Simulation summary

Mn6HfGe4Si2 (space group P6/mmm, #191) by PBE → average volume per atom 13.7 Å3/atom
Sc2Nb2AuCu (space group Cm) by PBEsol → average volume per atom 17.7 Å3/atom
yttrium scandium indium nitride (YScIn2N4) (space group P2/m, #10), +1% [100] uniaxial strain by PBEsol → average volume per atom 12.6 Å3/atom
AgAu4Pd intermetallic (space group P-6m2, #187), pressurized to 6 GPa by PBEsol → average volume per atom 16.4 Å3/atom
MnFe2Pd4Ni5 intermetallic (space group Pmm2, #25) by PBEsol → average volume per atom 12.3 Å3/atom
Pt3Al (space group Pm-3m), +1.5% uniaxial strain along [110] by EAM (force field) → average volume per atom 15.1 Å3/atom
lithium tantalum niobium oxide (Li2TaNbO6) (space group R-3, #148), pressurized to 8 GPa by PBEsol → average volume per atom 10.2 Å3/atom
SnGe2Si5 (space group P3m1), +1.6% biaxial strain in the (0001) plane by PBEsol → average volume per atom 22.7 Å3/atom
cadmium zinc phosphide (CdZn2P2) (space group P-42m, #111), pressurized to 10 GPa by PET-OMat-S (machine-learned potential) → average volume per atom 18.3 Å3/atom
Ti2LaSbO6 (space group Cm, #8) by MACE-MPA-0 (machine-learned potential) → average volume per atom 13.1 Å3/atom
Cs2SnGeCl6 (space group P4/mmm), at 8 GPa by PBEsol → average volume per atom 25.5 Å3/atom
HfSi3O8 (space group R3m, #160) by LDA → average volume per atom 19.2 Å3/atom
BaCl2 (space group Pnma), -1.2% biaxial strain in the (001) plane by PBEsol → average volume per atom 27.8 Å3/atom [observed: unstrained BaCl2 (Pnma): volume = 29.24 Å³/atom (diffraction)]
Cu6Sn5 (space group C2/c) by PBEsol → average volume per atom 17.4 Å3/atom [observed: volume = 17.78 Å³/atom (diffraction)]
Hg7S5Se2 (space group I-4m2, #119) by PBEsol → average volume per atom 26.4 Å3/atom
α-Li3N, -1% equibiaxial strain in (0001) by PBEsol → average volume per atom 10.6 Å3/atom [observed: unstrained Li3N (P6/mmm): volume = 11.36 Å³/atom (diffraction)]
strontium zinc antimonide (SrZn2Sb2) (space group P-3m1, #164) by PBE → average volume per atom 28.0 Å3/atom [observed: volume = 27.06 Å³/atom (diffraction)]
Fe2Co3Ni3 intermetallic (space group P-4m2, #115) by PBEsol → average volume per atom 10.6 Å3/atom
magnesium cadmium zinc oxide (Mg2CdZnO4) (space group P4/mmm, #123), -1% equibiaxial strain in (100) by PW91 → average volume per atom 11.0 Å3/atom
barium tantalum tin oxide (Ba2TaSnO6) (space group P4/mmm, #123), +3.6% equibiaxial strain in (001) by PBEsol → average volume per atom 15.3 Å3/atom
MnFe2Ni3 intermetallic (space group Pmma, #51), -0.75% [001] uniaxial strain by PBE → average volume per atom 11.6 Å3/atom
In3GaSe2S2 (space group P3m1) by PBE+D3(BJ) → average volume per atom 26.6 Å3/atom
yttrium platinum indium phosphide (YPt2InP) (space group P4/nmm, #129), pressurized to 10 GPa by PBEsol → average volume per atom 17.9 Å3/atom
GaB2Sb3 (space group P3m1) by PBEsol → average volume per atom 21.0 Å3/atom
barium lanthanum nickel oxide (BaLa2Ni2O7) (space group I4/mmm, #139) by PBE+U → average volume per atom 13.2 Å3/atom
ZnGeO3 (space group R3m, #160) by vdW-DF-C09 → average volume per atom 11.4 Å3/atom
CdSO4 (space group F-43m, #216), pressurized to 1.5 GPa by LDA → average volume per atom 22.6 Å3/atom [observed: CdSO4 (Pmn21) at ambient pressure: volume = 12.12 Å³/atom (diffraction)]
Pt8GeSi7 (space group Cm, #8), +0.5% equibiaxial strain in (010) by PET-OMAD-S (machine-learned potential) → average volume per atom 15.1 Å3/atom
Pb4GeSeTe4 (space group R3m, #160), -1.6% equibiaxial strain in (0001) by MACE-MPA-0 (machine-learned potential) → average volume per atom 32.4 Å3/atom
NiO (space group Fm-3m) by r2SCAN (remark: not the ground state) → average volume per atom 9.2 Å3/atom [observed: volume = 9.11 Å³/atom (diffraction)]
sodium indium chromium oxide (Na2InCrO4) (space group C2/m, #12) by MACE-MPA-0 (machine-learned potential) → average volume per atom 11.9 Å3/atom
GeSiCSn (space group Pmn21) by MACE-MPA-0 (machine-learned potential) → average volume per atom 17.3 Å3/atom